First-principles data

cubic RhAs3 (rhodium arsenide) in Im-3
functional: MS2
mean atomic volume: 19 Å3/atom
measured: volume 18.86 Å³/atom (diffraction)

hexagonal Na3Sb in P63/mmc, on the r2SCAN+rVV10 structure
functional: G0W0@PBE
calculated direct gap Eg^dir: 1.17 eV
measured: band gap 1.1 eV (α)

NaCl-type InTe
functional: r2SCAN+rVV10
remark: the same as its TO mode, since it is a metal in this method
zone-center LO phonon frequency: 88.3 cm⁻¹

Pd2Si in P-62m
functional: vdW-DF-cx
a-axis length: 6.476 Å
lattice parameter c: 3.471 Å
measured: a = 6.493 Å (Fe2P type)

hexagonal B1 In2 O12 P3 in P6_3/m, at the r²SCAN equilibrium geometry
functional: DD-RSH-CAM with spin-orbit coupling
calculated band gap Eg: 8.7 eV

cubic La-In compound LaIn3 in Pm-3m
functional: RPBE
longitudinal sound velocity: 3.31 km/s
transverse elastic wave velocity: 1.85 km/s
Debye temperature: 201 K
measured: Debye temperature 170 K (AuCu3 type, calorimetric, fit to heat capacity over 7-300 K)

tetragonal O1 S6 Sn2 Sr2 Zn1 in P-42_1m
functional: RPBE
calculated direct gap Eg^dir: 1.99 eV
measured: band gap 3.52 eV

UO2 in Fm-3m
functional: BLYP
C33: 356 GPa
C44: 58.8 GPa
C66: 58.8 GPa
measured: C44 64 GPa (fluorite, single crystal)

stannite Cu2CdSnSe4 in I-42m, at the r²SCAN equilibrium geometry
functional: HISS
calculated direct gap Eg^dir: 1.00 eV
measured: band gap 0.89 eV (tetragonal)

xenotime YPO4 in I4_1/amd
functional: RPBE
remark: without LO-TO splitting
ω_max(Γ): 991 cm⁻¹
measured: highest zone-centre phonon 1058 cm⁻¹ (Raman)

orthorhombic LuCoC2 (lutetium cobalt carbide) in Amm2
functional: r2SCAN+D4
a-axis length: 3.419 Å
cell length b: 4.436 Å
lattice parameter c: 5.900 Å
measured: a = 3.423, b = 4.489, c = 5.992 Å (orthorhombic CeNiC2-type, 298 K, Amm2 setting, single crystal XRD, on the paper's own axes)

tetragonal FeTe in P4/nmm
functional: r2SCAN+rVV10
heat of formation: -0.1 eV/atom

defect chalcopyrite HgGa2Se4 in I-4
functional: DFT (PBEsol)
a-axis length: 5.728 Å
lattice parameter c: 10.808 Å
measured: a = 5.7 Å

cubic GaV4Se8
functional: BLYP
total magnetic moment per atom: 0.4 μ_B/atom
measured: GaV4Se8 (rhombohedral lacunar spinel, R3m): saturation moment per atom 0.06462 μB (single crystal, in a saturating field, SQUID magnetometry)

AlB2-type MnB2 in P6/mmm
functional: BEEF-vdW
remark: in its own antiferromagnetic order
total magnetic moment per atom: 0.0 μ_B/atom
measured: saturation moment per atom 0.19 μB (per Mn atom, corrected for Mn3B4 impurity)

Mg10Si3O14(OH)4 in Pnn2
functional: SCAN
mean atomic volume: 9 Å3/atom
measured: volume 8.94 Å³/atom (diffraction)